[PBE0@PBE] YAl5N6 (P-3m1): calculated E_gap = 2.12 eV
[r2SCAN meta-GGA] Ga4P3As (Pm, no. 6): mean bond length between the Ga site and its 4 nearest neighbours = 2.383 angstrom
[MACE-MPA-0 (machine-learned potential)] wurtzite SiGe, uniaxial strain ε = -1.2% along [0001]: cell volume per atom = 21.7 Å3/atom
[DFT (PBE)] orthorhombic Ag3Sn: N(E) within ~0.2 eV of E_F = 0.273 states/eV per atom
[SCAN] TiGeO4 (R-3m, no. 166) (remark: doubtful: it includes the strain energy of another functional's geometry): formation enthalpy = -2.45 eV atom⁻¹
[DFT (PBE)] stishovite (SiO2) (P42/mnm, no. 136): stiffness matrix element C33 = 689.9 GPa, stiffness matrix element C44 = 226.6 GPa, Poisson's ratio ν_H in the Hill approximation = 0.202, longitudinal wave speed c_L in a polycrystal = 11.37 km/s, S-wave velocity of the polycrystalline material = 6.948 km/s, Debye temperature Θ_D from the average sound velocity = 1139 K [measured: C33 = 776 GPa (stishovite (rutile structure), 298 K), C44 = 252 GPa (stishovite (rutile structure), 298 K), Poisson's ratio = 0.217 (stishovite), longitudinal speed of sound = 11.9 km/s (stishovite), transverse speed of sound = 7.405 km/s (stishovite, single crystal, 298 K, Hill average from single-crystal constants, Brillouin scattering), Debye temperature = 1217 K (stishovite, from elastic constants, from room-temperature mean sound velocity)]
[DFT (PBEsol)] K2PtC2 (potassium platinum carbide) (P-3m1, no. 164): lattice constant a = 5.081 angstrom, c-axis lattice parameter = 5.182 angstrom, mass density = 4.261 g/cm³, mean NN distance = 2.093 angstrom, shortest bond length from Pt to its first coordination sphere = 1.953 angstrom, maximum first-shell bond length around platinum = 1.953 angstrom [measured: a = 5.123 Å (298 K, neutron powder diffraction)]
[GW (G0W0 from LDA)] Cu2O (Pn-3m), +3% uniaxial strain along [111]: calculated smallest direct gap = 1.319 eV [measured: unstrained Cu2O (cuprite, Pn-3m): band gap = 2.06 eV]
[DFT (PBEsol)] PbZnTe2 (lead zinc telluride) (R3m, no. 160): effective mass of electrons = 0.38 m₀
[PW91] intermetallic CoAuCu (P3m1, no. 156), under 5 GPa pressure: magnetic moment = 0.00 μ_B/atom
[DFT (PBEsol)] CeC3O6H3 (R3m, no. 160) (remark: doubtful): N(E) within ~0.4 eV of E_F = 0.508 states/eV per atom
[DFT (PBEsol)] KSnS2 (potassium tin sulfide) (R-3m, no. 166), +3% strain along [0001], no Poisson relaxation: N(E) within ~0.2 eV of E_F = 0.730 states/eV per atom, mean Fermi speed = 2.577 10⁵ m/s, strain energy = 4.464 meV/atom, stress along the uniaxial loading direction (positive for tension) = 2.059 GPa
[DFT (PBE)] PbRu3O8 (lead ruthenium oxide) (Cmmm, no. 65), (001) in-plane biaxial strain of -1.5%: N(E) within ~0.4 eV of E_F = 0.596 states/eV per atom, strain energy = 4.387 meV/atom, mean in-plane stress σ_∥ (positive = tensile) = -3.946 GPa
[DFT (PBE)] InGaO3 (indium gallium oxide) (Cm, no. 8), uniaxial strain ε = -0.8% along [001]: reciprocal of the direction-averaged inverse hole effective mass = 1.880 m₀
[optB86b-vdW] Ir2PtPdSi4 (iridium platinum palladium silicide) (Pm, no. 6) (remark: doubtful: it includes the strain energy of another functional's geometry): formation enthalpy = -0.67 eV atom⁻¹
[r2SCAN meta-GGA] PbCaTi2O6 (lead calcium titanium oxide) (I-42m, no. 121) (remark: doubtful): reciprocal of the direction-averaged inverse hole effective mass = 1.123 m₀
[PBE+D3(BJ)] alpha-MgCl2: cell volume per atom = 22.1 Å3/atom [measured: volume = 21.88 Å³/atom (diffraction)]
[rVV10] GeBi2S2Te2 (R3m, no. 160), under 1.5 GPa pressure: lattice constant a = 4.163 angstrom, c-axis lattice parameter = 39.12 angstrom, mass density = 6.871 g/cm³, mean NN distance = 2.877 angstrom
[DFT (PBEsol)] SnSi4 (tin silicide) (R3m, no. 160), (0001) in-plane biaxial strain of +2.4%: strain energy = 12.85 meV/atom, mean in-plane stress σ_∥ (positive = tensile) = 3.741 GPa
[r2SCAN meta-GGA] intermetallic TaRuZn2 (Fm-3m, no. 225): N(E) within ~0.2 eV of E_F = 0.400 states/eV per atom, mean Fermi speed = 5.244 10⁵ m/s
[r2SCAN meta-GGA] ScMg2TaS6 (scandium magnesium tantalum sulfide) (Fm-3m, no. 225): N(E) within ~0.2 eV of E_F = 0.212 states/eV per atom
[PBE+D3(BJ)] ScAsSe2Te2 (P-6m2, no. 187): N(E) within ~0.2 eV of E_F = 0.689 states/eV per atom
[DFT (PBE)] HfS2 (P42/nmc): cell volume per atom = 20.4 Å3/atom
[DFT-LDA] Mn2AsPS6, sheet (remark: doubtful): electron affinity (EA) = 4.93 eV
[DFT (PBE)] In5Ga3O12 (P1), +2% biaxial strain in the (001) plane, other dimensions held: mean NN distance = 2.065 angstrom, shortest bond length from In to its first coordination sphere = 2.168 angstrom, maximum first-shell bond length around indium = 2.407 angstrom
[MACE-MPA-0 (machine-learned potential)] Sn2HfRuO6 (tin hafnium ruthenium oxide) (I4/m, no. 87): cell volume per atom = 13.2 Å3/atom
[TPSS] 10H-SiC (P3m1, no. 156), uniaxial strain ε = +3.6% along [1-100]: effective mass of electrons = 0.48 m₀ [measured: unstrained SiC (α, P63mc): electron mass = 0.6 m_e (averaged effective mass)]
[DFT (PBE)] Zr2TiNiSi4 (zirconium titanium nickel silicide) (Pm, no. 6), uniaxial strain ε = -3% along [010]: N(E) within ~0.2 eV of E_F = 0.536 states/eV per atom, strain energy = 7.508 meV/atom, stress along the uniaxial loading direction (positive for tension) = -5.049 GPa
[PET-OMAD-S (machine-learned potential)] In3GaTe3Se (Immm), +0.8% uniaxial strain along [100]: cell volume per atom = 27.0 Å3/atom
[DFT (PBE)] SrLa2P2Cl2 (Cc, no. 9) (remark: doubtful): effective mass of electrons = 1.70 m₀
[r2SCAN meta-GGA] PbSi2C2Sn (Imm2, no. 44): cell volume per atom = 17.4 Å3/atom
[DFT (PBEsol)] half-Heusler ErNiBi: cell volume per atom = 21.7 Å3/atom